Calculated properties

Crystal  Symmetry  System  Functional  Remark  Result  measured
TmZn  Pm-3m  -  LDA  -  average volume per atom 20.4 Å3/atom  volume = 21.70 Å³/atom (diffraction)
niobium carbide NbC  -  slab cut parallel to the (001) plane, roughly 9 Å in thickness, outermost Nb sites occupied by Hf  GGA-PBEsol  -  WF 3.61 eV  -
hcp Li  -  -  GGA-PBE  doubtful: the k-mesh, or the interpolation on it, may be too coarse  lattice constant a 3.036 angstrom; c lattice constant 5.086 angstrom  a = 3.11 Å (hcp, low-temperature allotrope)
zinc-blende SiGe  -  -  PET-OMAD-S (machine-learned potential)  -  average volume per atom 21.2 Å3/atom  -
In₂Ga₄AsSb₅  No. 6  Sn atom occupying an In lattice site (Sn_In) (next to 4 Sb), 1 out of 4  GGA-PBEsol  -  lattice constant a 7.575 angstrom; cell parameter along the b axis 4.392 angstrom; c lattice constant 10.76 angstrom; ⟨d_NN⟩ (dopant site, 4-fold coordination) 2.805 angstrom; volume change per atom 1.015 %  -
wurtzite GaP(10-10) surface  -  d_slab = 6.7 Å  GGA-PBE  -  electron affinity 3.77 eV  GaP (F-43m): electron affinity = 4 eV (300 K)
ruthenium iron bromide RuFeBr₆  No. 146  two-dimensional crystal, thickness of 2 layers  LDA  -  WF 5.90 eV  -
Bi3SbSeTe5  Cm  (010) surface, 8.6 Å film  HSE  -  electron affinity 4.16 eV  -